Within GGA-PBEsol, Nb8C5 (R-3m) is found to have a volume of 13.0 Å³/atom. Mg2SSe (P3m1) (+2% uniaxial strain along [0001]) was studied in SevenNet-l3i5+D3(BJ) (machine-learned potential), where its volume equals 24.2 Å³/atom. Ga2BAs2Sb (Cm) was studied in PET-OMat-S (machine-learned potential), where its volume equals 21.9 Å³/atom. In experiments on unstrained Si (Fd-3m), the volume is 20.02 Å³/atom (diffraction). hexagonal diamond elemental silicon (P63/mmc) (biaxial ε_∥ = +1%, (10-10) plane) was studied in LAK, where its volume equals 20.7 Å³/atom. Within PBE+D3, wurtzite-derived magnesium germanium nitride (biaxial ε_∥ = +1%, (100) plane) is found to have a volume of 12.3 Å³/atom. Within DFT-LDA, Nb2Ru3Ag (R-3m) is found to have a volume of 15.4 Å³/atom. In experiments on GaN (P63mc), the volume is 11.52 Å³/atom (diffraction). alpha-gallium(III) nitride was studied in GFN1-xTB (tight binding), where its volume equals 13.0 Å³/atom. LaYAl2O6 (P4/mmm) was studied in DFT-LDA, where its volume equals 10.1 Å³/atom. CoCuAl (Pm) (at p = 2.5 GPa) was studied in EAM (force field), where its volume equals 13.2 Å³/atom. Ga3AlAs4 (P3m1) (at 1 GPa) was studied in GGA-PBE, where its volume equals 23.5 Å³/atom. Within r²SCAN, Ge3As4 (I-43d) (biaxial ε_∥ = -1.6%, (001) plane) is found to have a volume of 22.9 Å³/atom. RuCo2Si6 (P-3m1) (+2% biaxial strain in the (11-20) plane) was studied in DFT-LDA, where its volume equals 13.2 Å³/atom. ordered Mg0.5Zn0.5O (Pmn21) (biaxial ε_∥ = -0.8%, (001) plane) was studied in rigid-ion Morse (force field), where its volume equals 11.8 Å³/atom. Measurements on VN (Fm-3m) find a volume of 8.79 Å³/atom (diffraction). Within PW91, rock-salt VN (Fm-3m) is found to have a volume of 8.8 Å³/atom. Within GGA-PBEsol, ScInSi2O7 (C2) (at p = 3 GPa) is found to have a volume of 11.6 Å³/atom. Experimentally, FeB4 (Pnnm) at ambient pressure has a volume of 7.28 Å³/atom (diffraction). Within PET-OMAD-S (machine-learned potential), orthorhombic iron tetraboride (at p = 2.5 GPa) is found to have a volume of 7.0 Å³/atom. Within PET-OMAD-S (machine-learned potential), VNb5N6 (P-6m2) (biaxial ε_∥ = +2%, (11-20) plane) is found to have a volume of 10.4 Å³/atom. When Li2SrTa2O7 (I4/mmm) is measured, the volume is 11.83 Å³/atom (diffraction). Within r²SCAN, Ruddlesden–Popper Li2SrTa2O7 (I4/mmm) is found to have a volume of 11.8 Å³/atom. Within DFT-LDA, CuAu-ordered GaP0.5As0.5 (P-4m2) (biaxial ε_∥ = +2%, (100) plane) is found to have a volume of 21.5 Å³/atom. Within DFT-LDA, ordered AlP0.75As0.25 (Amm2) (biaxial ε_∥ = -2.4%, (001) plane) is found to have a volume of 20.2 Å³/atom. Within rev-vdW-DF2, Sr3ZrHfTiO9 (Amm2) is found to have a volume of 13.5 Å³/atom. Within GGA-PBE, MnFe2Co (Pmmm) (uniaxial strain ε = -1.5% along [100]) is found to have a volume of 11.3 Å³/atom. Within PET-OMAD-S+D3(BJ) (machine-learned potential), CdZnGe4O10 (Amm2) (remark: doubtful: it relaxed to a cell whose proportions differ from the given one's by over 8%) is found to have a volume of 11.1 Å³/atom. Fe4Co5Ni (P4/mmm) (uniaxial strain ε = +3% along [100]) was studied in r²SCAN, where its volume equals 11.4 Å³/atom. Measurements on ThCr2B6 (Immm) find a volume of 9.67 Å³/atom (diffraction). Within r²SCAN, ThCr2B6 (Immm) is found to have a volume of 9.4 Å³/atom. Ta3TiSi8 (C222) (uniaxial strain ε = +1.2% along [010]) was studied in r²SCAN, where its volume equals 14.4 Å³/atom. PbTi2SnO6 (P4/mmm) was studied in GGA-PBEsol, where its volume equals 12.0 Å³/atom. Within SevenNet-0 (machine-learned potential), B2NP (R3m) (biaxial ε_∥ = +2%, (0001) plane) is found to have a volume of 9.0 Å³/atom. Within GGA-PBEsol, InFe3O6 (R3) (-1% biaxial strain in the (0001) plane) is found to have a volume of 10.4 Å³/atom. Within PET-MAD-S 1.6 (machine-learned potential), WSbO5 (Pnma) is found to have a volume of 16.6 Å³/atom. When VO2 (P42/mnm) is measured, the volume is 9.77 Å³/atom (diffraction). rutile vanadium(IV) oxide was studied in GGA-PBE, where its volume equals 10.0 Å³/atom. As measured, ZnS (P63mc) has a volume of 19.81 Å³/atom (diffraction). wurtzite zinc(II) sulfide (initialized in the wurtzite phase) was studied in GGA-PBE, where its volume equals 20.3 Å³/atom.